Calculated properties

hexagonal KBaMo6S6 (P-6, #174) | optPBE-vdW | V/N 21.1 Å³/atom
rhombohedral MgGa2Se4 (R3m, #160) | HSE | V/N 22.7 Å³/atom
monoclinic C22F14 (C2/m, #12), P = 8 GPa | PET-OMAD-S+D3(BJ) (machine-learned potential) | V/N 9.6 Å³/atom [experimental value: C22F14 (C2/m) at ambient pressure: volume = 12.50 Å³/atom (diffraction)]
tetragonal Hg2MgSTe2 (I-4m2, #119), +1% equibiaxial strain in (110) | GGA-PBEsol | V/N 31.1 Å³/atom
cubic Fe2Al3Si (Fd-3m, #227) | GGA-PBEsol | V/N 12.6 Å³/atom
AlW5 (C2/m) | EAM (force field) | V/N 16.2 Å³/atom
Sr2Zn3Al (P-6m2) | GGA-PBEsol | V/N 24.6 Å³/atom
AuSbS (C2/m) | r²SCAN | V/N 23.9 Å³/atom
monoclinic MgCd3SeTe3 (Cm, #8) | r²SCAN | V/N 33.1 Å³/atom
LaPtAlGe (Cmcm), -2% uniaxial strain along [010] | r²SCAN | V/N 21.0 Å³/atom
monoclinic Ga2Al6P6BiSb (Cm, #8), P = 0.5 GPa | GGA-PBEsol | V/N 22.4 Å³/atom
orthorhombic Mg2ZnAs2 (Ibam, #72), uniaxial strain ∥ [001]: -1.5% | TM | V/N 19.1 Å³/atom
orthorhombic SrSnO3 (Imma, #74), -2% equibiaxial strain in (100) | r²SCAN | V/N 13.0 Å³/atom [experimental value: unstrained SrSnO3 (Pnma): volume = 13.13 Å³/atom (diffraction)]
C4H12Ag2N4O8Pt (P21/c) | rVV10 | V/N 10.3 Å³/atom [experimental value: volume = 10.39 Å³/atom (120 K, diffraction)]
orthorhombic Ta2SnSe4 (Imm2, #44) | r²SCAN | V/N 24.0 Å³/atom
orthorhombic Ge4SPoTe2 (Fmm2, #42), +1.6% equibiaxial strain in (001) | r²SCAN | V/N 27.8 Å³/atom
monoclinic Pd2Cu2Ag3 (Cm, #8), +2% equibiaxial strain in (010) | r²SCAN | V/N 15.1 Å³/atom
orthorhombic TaWMo4CuIr (Pmm2, #25) | MACE-MPA-0 (machine-learned potential) | V/N 15.5 Å³/atom
rhombohedral Pb3Hg2S4Te (R3m, #160) | r²SCAN | V/N 25.8 Å³/atom
C4H6O2 (P21/c) | HSE06+D3 | V/N 8.6 Å³/atom [experimental value: volume = 8.96 Å³/atom (180 K, diffraction)]
monoclinic La4SeS3O4 (Cm, #8), P = 2 GPa | GGA-PBEsol | V/N 18.8 Å³/atom
monoclinic Na2AuGaF6 (C2/m, #12), -0.5% equibiaxial strain in (100) | r²SCAN | V/N 13.9 Å³/atom
tetragonal BaSr2ZnSb2O (I4mm, #107) | MACE-MPA-0 (machine-learned potential) | V/N 32.6 Å³/atom
InAl7N2P6 (Pmm2) | PET-OMAD-S (machine-learned potential) | V/N 18.0 Å³/atom
monoclinic Ag2InSeS2 (Cc, #9) | GGA-PBEsol | V/N 24.2 Å³/atom
Ti2FeCoSb2 (R3m) | SevenNet-0 (machine-learned potential) | V/N 17.1 Å³/atom
trigonal Cr2BiTe6 (P-31m, #162), AFM stacking of FM (0001) layers | GGA-PBEsol | V/N 27.4 Å³/atom
NbTi2SSe5 (P3m1), +2% biaxial strain in the (0001) plane | rev-vdW-DF2 | V/N 21.7 Å³/atom
rhombohedral Ba3Sn2GeF18 (R32, #155) | GGA-PBEsol | V/N 17.6 Å³/atom
orthorhombic YB (Cmcm, #63) | DFT-LDA | V/N 17.2 Å³/atom
rhombohedral PbMoF6 (R-3, #148) | CHGNet 0.3.0 (machine-learned potential) | V/N 17.8 Å³/atom
trigonal YSc2S3 (P-3m1, #164), uniaxial strain ∥ [11-20]: -2% | GGA-PBEsol | V/N 18.0 Å³/atom